MgZn2S2Se [P3m1, #156] by vdW-DF-C09 => energy of formation -1.0 eV per atom
Ba2Sb2O5 [P2_1/c, #14] by GGA-PBE => energy of formation -2.1 eV per atom
HfNiSi [F-43m, #216] by GGA-PBEsol => energy of formation -0.8 eV per atom
cubic perovskite SrTiO3 by GGA-PBE => energy of formation -3.2 eV per atom [lab value: formation enthalpy = -1671 kJ/mol (298 K, Kubaschewski's thermochemical tables)]
Zr2RhAuSn2 [R3m, #160] by PW91 (remark: doubtful: it includes the strain energy of another functional's geometry) => energy of formation -0.7 eV per atom
In2GaAlO6 [Cm, #8] by LDA (remark: doubtful: it includes the strain energy of another functional's geometry) => energy of formation -2.2 eV per atom
Cd6S5Se [P-3m1, #164] by MACE-MPA-0 (machine-learned potential) => energy of formation -0.5 eV per atom
Ag5AuSn2 [Amm2, #38] by LDA (remark: doubtful: it includes the strain energy of another functional's geometry) => energy of formation 0.0 eV per atom
SnWS2Se2 [Cm, #8] by LDA (remark: doubtful: it includes the strain energy of another functional's geometry) => energy of formation -0.4 eV per atom
Pd3P [I-4, #82] by LDA => energy of formation -0.5 eV per atom
ZrTiN [Pmn2_1, #31] by RPBE (remark: doubtful: it includes the strain energy of another functional's geometry) => energy of formation -1.1 eV per atom
Hg2HfSe4 [I-4, #82] by GGA-PBEsol => energy of formation -0.5 eV per atom
CdSn2As2 [R-3m, #166] by PET-MAD-S 1.6 (machine-learned potential) => energy of formation -0.1 eV per atom
Li5Sn7 [I4mm, #107] by GGA-PBE => energy of formation -0.2 eV per atom
Ge2NF [Aem2] by rev-vdW-DF2 => energy of formation -0.5 eV per atom
LiSe2NbO7 [Cmcm, #63] by vdW-DF-cx => energy of formation -1.5 eV per atom
Sn2ZnO3 [P4/nmm, #129] by LDA => energy of formation -1.3 eV per atom
CdHgTe2 [P3m1, #156] by GGA-PBE => energy of formation -0.3 eV per atom
Al2ScInN4 [R3m] by PET-OMAD-S (machine-learned potential) => energy of formation -1.1 eV per atom
Y3GeN3O2 [Fmm2] by MACE-MPA-0 (machine-learned potential) => energy of formation -1.9 eV per atom
W3Zr2Si4 [C2/m] by GGA-PBEsol => energy of formation -0.1 eV per atom
HgGeSb2 [R3m] by r2SCAN+SOC (remark: doubtful: it includes the strain energy of another functional's geometry) => energy of formation 0.1 eV per atom
Mn2Co4GaSn [R-3m] by MACE-MPA-0 (machine-learned potential) => energy of formation -0.2 eV per atom
MnFeP2 [Cm] by GGA-PBE (remark: doubtful: it includes the strain energy of another functional's geometry) => energy of formation -0.6 eV per atom
AuAg2Br3 [Cmcm, #63] by vdW-DF-C09 => energy of formation -0.5 eV per atom
YSc2N3 [C2/m, #12] by LDA => energy of formation -2.4 eV per atom
InGa4Sb5 [Cm, #8] by revPBE (remark: doubtful: it includes the strain energy of another functional's geometry) => energy of formation -0.2 eV per atom
HfCrNbN3 [I4mm, #107] by LAK (remark: doubtful: it includes the strain energy of another functional's geometry) => energy of formation -1.2 eV per atom
Pb2GeSiO8 [Cmm2] by LDA (remark: doubtful: it includes the strain energy of another functional's geometry) => energy of formation -1.8 eV per atom
Li6O2ClBr [P4/mmm, #123] by GGA-PBE => energy of formation -1.8 eV per atom
Pt2Ni2SiGe3 [Pm, #6] by MACE-MPA-0 (machine-learned potential) => energy of formation -0.4 eV per atom
ThPd2H2 [P6/mmm, #191] by PET-OMat-S (machine-learned potential) => energy of formation -0.5 eV per atom